rock-salt SnS (space group Fm-3m)
functional: PET-OMAD-S (machine-learned potential)
remark: without LO-TO splitting
ω_max(Γ): 45 cm-1

In₂ScAlN₄ (space group Pm)
functional: PBEsol
remark: without LO-TO splitting
ω_max(Γ): 648 cm-1

ordered ZnSe₀.₂₅S₀.₇₅ (space group P4̄3m)
functional: PBEsol
remark: without LO-TO splitting
ω_max(Γ): 310 cm-1

tetragonal hafnium oxide, +2% biaxial strain parallel to (001)
functional: r2SCAN
remark: without LO-TO splitting
ω_max(Γ): 661 cm-1
experiment: unstrained HfO2 (P21/c): highest zone-centre phonon = 773 cm⁻¹ (Raman scattering)